First-principles data

ordered Hg0.6Zn0.4S0.4Te0.6 (Imm2) / DFT (r2SCAN) / V/N: 28.5 Å3/atom
YScCO (R-3m) / SevenNet-0 (machine-learned potential) (remark: without LO-TO splitting) / highest-frequency Γ mode without LO–TO splitting: 524 cm⁻¹
RbTl3I4 (Cmmm) / AM05 (remark: without LO-TO splitting) / highest-frequency Γ mode without LO–TO splitting: 79 cm⁻¹
β-molybdenum monoboride (Cmcm), (100) biaxial strain, ε∥ = +1%, ε⊥ = 0 / TASK / DOS near EF (about ±0.2 eV): 0.418 states/eV per atom / ⟨vF⟩: 6.116 10⁵ m/s
mercury(II) oxide (P63mc) / DFT (PBEsol) / spectral reflectance at 589 nm: 23.93 % / n(589 nm): 2.430 / extinction coefficient at 589 nm: 1.006 / n(193 nm): 2.032 / extinction coefficient at 193 nm: 0.610 [expt.: HgO (phase not stated): refractive index 2.37 (at 589 nm, lower of two listed values)]
Cs2CrClBr5 (I4mm), spin polarisation off / DFT (PBEsol) / V/N: 31.3 Å3/atom
orthorhombic tridymite (silicon dioxide) (C2221), -1% axial strain in the [100] direction / HSEsol / theoretical minimum vertical band gap: 7.390 eV [expt.: unstrained SiO2 (P42/mnm): optical gap 8.75 eV (single crystal, 290 K, optical absorption threshold)]
W2Ta3Ni (P4/mmm), applied [001]–[100] shear of +4.5% / DFT (r2SCAN) / average distance from each atom to its closest neighbor: 2.679 Å / shortest W nearest-neighbour distance: 2.596 Å / maximum first-shell W–neighbour separation r_max: 2.815 Å
CoPtNi2Si4 (I4mm), (001) in-plane biaxial strain of -2.4% / hybrid DFT (HSE06) / DOS near EF (about ±0.2 eV): 0.184 states/eV per atom / E_strain: 14.87 meV/atom / half-trace of the in-plane stress tensor (compression negative): -8.821 GPa
Cd4HgS3Te2 (Cm) / SCAN+rVV10 (remark: doubtful: it includes the strain energy of another functional's geometry) / formation energy per atom: -0.54 eV per atom
FeIr2Al3 (P4/mmm) / DFT (r2SCAN) / theoretical bandgap energy: 0.00 eV
Y5N (R-3m) / r²SCAN+D3(BJ)-ATM / DOS near EF (about ±0.2 eV): 0.987 states/eV per atom
BaCu2Se2 (Pnma), -1.2% biaxial strain in the (001) plane / DFT (PBEsol) / conduction-band effective mass: 0.15 m0
ReAu3Cu (C2/c), (100) in-plane biaxial strain of -3% / DFT (PBEsol) (remark: doubtful: the cells may differ in a second way, such as a distortion that only some of them made, so their differences needn't come from the stated change) / density: 18.30 g cm⁻³ / shortest Cu nearest-neighbour distance: 2.643 Å / maximum first-shell Cu–neighbour separation r_max: 2.961 Å / (100) out-of-plane strain: 9.290 %
AgCu4CoSn2 (Pmm2), (010) biaxial strain, ε∥ = +2%, ε⊥ = 0 / optPBE-vdW (remark: doubtful) / DOS near EF (about ±0.2 eV): 0.607 states/eV per atom / spin polarization ratio near the Fermi energy: -41.43 % / largest atomic spin magnetic moment: 0.967 μ_B / E_strain: 7.714 meV/atom
Ga2Te2S3 (C2/m) / r²SCANh / theoretical bandgap energy: 1.29 eV
ordered Ga0.375Al0.625N (Pm), ordering with Pm symmetry, 58% of pairs unlike / rev-vdW-DF2 (remark: doubtful: it includes the strain energy of another functional's geometry) / energy relative to the Pm ordering with 50% unlike pairs: -1.917 meV/atom
Ba2UAg2S5 (C2/m) / optB88-vdW+U+SOC / conduction-band effective mass: 0.51 m0
KSnSb (P63mc) / DFT (PBEsol) (remark: doubtful: the gap is so narrow that the bands may be inverted) / orientationally averaged effective hole mass (harmonic average): 0.238 m0
C2H12F6N6Ti (C2/m), P = 2 GPa / sX-LDA / theoretical minimum vertical band gap: 3.727 eV
CdZnTe2 (P4/mmm) / DFT (PBEsol) / bulk modulus: 60 GPa
Fe4GaAl5 (P4/mmm), spins ferromagnetic / DFT (PBEsol) / bulk modulus: 148 GPa
BaLaAlO4 (I4mm) / DFT (r2SCAN) / formation energy per atom: -3.40 eV per atom
SrCaMgPAs (Cmc21), (100) in-plane biaxial strain of +2.4% / GLLB-SC / theoretical bandgap energy: 2.72 eV